DFT-PBE run on zirconium germanate (space group #125), Bi substitutional on Ge (Bi_Ge), 1/4 substitution finished: computed maximum bandgap in the neighbourhood of the Fermi energy = 2.189 eV, computed E_LUMO − E_HOMO = 0.000 eV
DFT-PBEsol run on strontium nickel molybdate (space group #87) finished: computed maximum bandgap in the neighbourhood of the Fermi energy = 0.478 eV, computed E_LUMO − E_HOMO = 0.478 eV [measured: Sr2NiMoO6 (I4/m): band gap = 2.1 eV (nanostructure, optical absorption)]